First-principles data

Task: estimate the r2SCAN+rVV10 result for monoclinic C6H9GdO9 [P2_1].
Answer: volume 9.4 Å³/atom
As measured, C6H9GdO9 (P21) has a volume of 9.77 Å³/atom (150 K, diffraction).

Task: estimate the r2SCAN result for orthorhombic Fe2 Ga1 Ni5 [Fmmm].
Answer: volume 11.2 Å³/atom

Q: What does r2SCAN+U give for orthorhombic Ga1 O3 Pu1 [Pnma]?
A: The volume is 11.5 Å³/atom.

Q: What does r2SCAN give for tetragonal Ag4 Mg1 Sn3 Sr2 [P-4m2]?
A: The volume is 25.1 Å³/atom.

Q: What does r2SCAN give for cubic Ca3 Ge4 Ni4 [I-43m]?
A: The volume is 17.6 Å³/atom.

Task: estimate the r2SCAN result for KSr2PuO6 [P21/c].
Answer: volume 16.3 Å³/atom

Q: What does r2SCAN+rVV10 give for trigonal Ag1 Cs2 I6 Nd1 [P-3m1]?
A: The volume is 42.9 Å³/atom.

Q: What does r2SCAN+rVV10 give for Sr8BiSb3I4 [R-3m]?
A: The volume is 39.5 Å³/atom.